First-principles data

We ran PBE+U on orthorhombic VLiSeO4 (Pnma) and found that its volume is 11.9 Å³/atom.
When Ga2NP (P3m1) (-1.2% uniaxial strain along [0001]) is calculated with PET-MAD-S 1.6 (machine-learned potential), the volume is 15.5 Å³/atom.
When Ta2NiS5 (Cmcm) is calculated with LDA, the volume is 18.0 Å³/atom.
As measured, unstrained MnCO3 (R-3c) has a volume of 10.29 Å³/atom (295 K, diffraction). We ran PBEsol on rhodochrosite (MnCO3) ((10-10) biaxial strain, ε = -1%) and found that its volume is 9.9 Å³/atom.
We ran PET-OMat-S (machine-learned potential) on VBGe2 (R3m) and found that its volume is 14.2 Å³/atom.
We ran GFN1-xTB (tight binding) on tetragonal ordered InP0.5As0.5 (P-4m2) ((100) biaxial strain, ε = -1%) and found that its volume is 27.0 Å³/atom.
We ran SevenNet-l3i5 (machine-learned potential) on TiSnO4 (Cmmm) and found that its volume is 11.7 Å³/atom.
We ran PET-MAD-S 1.6 (machine-learned potential) on tetragonal Zr2PbBaO6 (P4/mmm) and found that its volume is 14.6 Å³/atom.
When GeTe (Fm-3m) is measured, the volume is 26.81 Å³/atom (diffraction). When cubic GeTe (Fm-3m) is calculated with PBEsol, the volume is 25.8 Å³/atom.
In the lab, unstrained InN (P63mc) shows a volume of 15.39 Å³/atom (diffraction). When wurtzite InN (P63mc) (+1% biaxial strain in the (0001) plane) is calculated with PBE+D3, the volume is 16.2 Å³/atom.
We ran PBEsol on rhombohedral PbSi6C7 (R3m) ((0001) biaxial strain, ε = -1%) and found that its volume is 11.1 Å³/atom.
When monoclinic Sn2CuAg5 (P21/m) (uniaxial [001] strain of +1.2%) is calculated with PBEsol, the volume is 17.5 Å³/atom.